- AlCuAgPt (No. 47): GGA-PBEsol bulk modulus K 171 GPa
- PdAu₄FeSb (No. 123): MACE-MPA-0 (machine-learned potential) (remark: not the ground state) bulk modulus K 97 GPa
- Cu₂CaAs₂ (No. 129): SevenNet-0 (machine-learned potential) bulk modulus K 83 GPa
- Cd₃MgSe₃Te (No. 156): r²SCAN bulk modulus K 48 GPa
- InAu₅ (No. 155): AM05 bulk modulus K 140 GPa
- TaP (No. 109): r²SCAN bulk modulus K 215 GPa [measured: bulk modulus = 225 GPa (synchrotron XRD in a diamond anvil cell)]
- Mn3Al5 (P4/mmm): GGA-PBEsol bulk modulus K 152 GPa
- Ta2MoOs (Fm-3m), on the lattice of Ta2MoFe: r²SCAN bulk modulus K 353 GPa
- C7H5Cl2NO2 (P-1): rVV10 bulk modulus K 14 GPa
- KRbP₆ (No. 124): PET-MAD-S 1.6 (machine-learned potential) bulk modulus K 9 GPa
- Al₉Cu₂ (No. 14): SevenNet-0 (machine-learned potential) bulk modulus K 80 GPa
- C₄H₆S₄ (No. 14): r²SCAN+D3(BJ) bulk modulus K 12 GPa